First-principles data

BeV2O4 (P2_1/c, no. 14)
functional: r2SCAN+U
bulk modulus: 212 GPa

BaAlF5 (P2_1, no. 4)
functional: r²SCAN
computed least direct gap: 8.71 eV

LiMgPdSn-type MnFeCoGe
functional: PBE
net moment: 1.00 μB/atom
measured: saturation moment per atom 1.02 μB (polycrystal, 5 K, saturation magnetisation)

KIn2Br3 (Cmcm, no. 63)
functional: r2SCAN+rVV10
density: 4.31 g/cm³
energy above competing phases: 34 meV/atom
cohesive energy: 2.90 eV/atom

YAg3O (P4/nmm, no. 129)
functional: r²SCAN
computed band gap: 0.00 eV

CaGa2N2 (R-3m, no. 166)
functional: HSE06
computed band gap: 2.35 eV

Cs2I3 (P-3m1, no. 164)
functional: r2SCAN+rVV10
net moment: 0.00 μB/atom

FeO2 (C2/m, no. 12)
functional: r2SCAN+U
computed least direct gap: 1.09 eV

WCo (P4/mmm, no. 123)
functional: r²SCAN
magnetisation μ0M in r2SCAN: 0.00 T

SmTiSi (P4/nmm)
functional: PBE
bulk modulus: 82 GPa

Ba3Os2O9 (R-3m, no. 166)
functional: PBE
volume: 14.2 Å³/atom

GdScTa2B6 (Pm, no. 6)
functional: r²SCAN
shear modulus: 162 GPa
Young's modulus: 380 GPa

Ca2CuZn2P3 (P6_3/mmc, no. 194)
functional: r2SCAN+rVV10
energy of formation: -0.91 eV/atom

Hg2P2Se6 (C2/c, no. 15)
functional: r2SCAN+D4
energy of formation: -0.19 eV/atom

U3GeN4 (P4/mmm, no. 123)
functional: r²SCAN
density: 11.25 g/cm³
energy above competing phases: 53 meV/atom
cohesive energy: 6.34 eV/atom
states at Fermi level: 0.72 per eV per atom

Ba4CoFe3O11 (P4/mmm, no. 123)
functional: r²SCAN
volume: 13.1 Å³/atom

ordered PbTe0.75Se0.25 (R3m, no. 160)
functional: r2SCAN+rVV10
volume: 33.4 Å³/atom

MnNb4N5 (R-3m, no. 166), species: N2, start: crystal
functional: r²SCAN
mass that it can give off as N2: 14.1 %

GdRh3Si2 (Imma, no. 74)
functional: PBE
volume: 16.1 Å³/atom

AgGaGeTe4 (I-4, no. 82)
functional: HSE06+D3
computed band gap: 1.00 eV

CsTl2NbSe4 (I-42m, no. 121)
functional: r2SCAN+rVV10
bulk modulus: 21 GPa

MgBe3SiC3 (P2_1/m, no. 11), compare: mixture
functional: PBE against the same mixture
energy in PBE above the mixture of its competing phases: 75 meV per atom

ScTiFe4Si4 (Pmc21)
functional: r²SCAN
energy of formation: -0.53 eV/atom

VO2(M1)
functional: HSE06
band gap by HSE06: 1.25 eV
measured: band gap 0.7 eV (monoclinic, low-temperature semiconducting phase)